We ran rev-vdW-DF2 on SnPtSSe3 [Pm] and found that its calculated VBM–CBM gap is 0.2 eV. When the (001) surface of tetragonal LaC2 [I4/mmm] (13.1 Å film) is calculated with r²SCAN, the calculated VBM–CBM gap is 0.0 eV. When bulk LaC2 (I4/mmm) is measured, the band gap is 0 eV (a metal, no gap). When InSc2N3 [Amm2] is calculated with PBEsol, the calculated VBM–CBM gap is 1.1 eV. When CdI2-type MgBr2 [P-3m1] is calculated with HSE06, the calculated VBM–CBM gap is 5.6 eV. Experimentally, it has a band gap of 8.2 eV. We ran LDA on the (010) face of ordered W0.25Mo0.75 [No. 71] (4.4 Å film) and found that its calculated VBM–CBM gap is 0.0 eV. We ran HSE06@PBE on the (110) surface of zinc-blende MgSe [F-43m] (8.4 Å film) and found that its calculated VBM–CBM gap is 3.7 eV. In experiments on bulk MgSe (zinc blende, F-43m), the band gap is 4.05 eV (300 K). When the (11-20) face of AlIn2AsSb2 [No. 156] (8.8 Å film) is calculated with PBE, the calculated VBM–CBM gap is 0.9 eV. We ran HSE03 on a two-dimensional structure of Mo3Se2S4 and found that its calculated VBM–CBM gap is 1.9 eV. We ran HSE06@PBE on MgCd3O4 [Pm] and found that its calculated VBM–CBM gap is 1.4 eV. When a two-dimensional structure of ordered In0.75Ga0.25Se is calculated with PBE0@PBE, the calculated VBM–CBM gap is 3.2 eV. When the (001) face of Hf3SnO8 [No. 71] (10.2 Å film) is calculated with PBEsol, the calculated VBM–CBM gap is 1.8 eV. When the (11-20) face of ordered KBeAs0.5P0.5 [No. 187] (3.8 Å film) is calculated with PBEsol, the calculated VBM–CBM gap is 1.6 eV. When trirutile zinc antimonate is calculated with PBEsol, the calculated VBM–CBM gap is 0.8 eV. In experiments on it, the optical gap is 3.38 eV (the weak onset of a forbidden direct transition, at an unstated temperature, from a Tauc plot, on a single crystal). We ran PBEsol on ordered Mg0.5Cd0.5 [No. 38] and found that its calculated VBM–CBM gap is 0.0 eV. We ran GLLB-SC on the (100) face of ferroelectric orthorhombic zirconium(IV) oxide (5.3 Å film) and found that its calculated VBM–CBM gap is 7.0 eV. In experiments on bulk ZrO2 (P21/c), the band gap is 5.5 eV. When the (010) face of ditantalum pentoxide [No. 65] (13.0 Å film) is calculated with HSE06@PBE, the calculated VBM–CBM gap is 2.8 eV. In the lab, bulk Ta2O5 (Amm2) shows a band gap of 4.0 eV (powder, diffuse reflectance).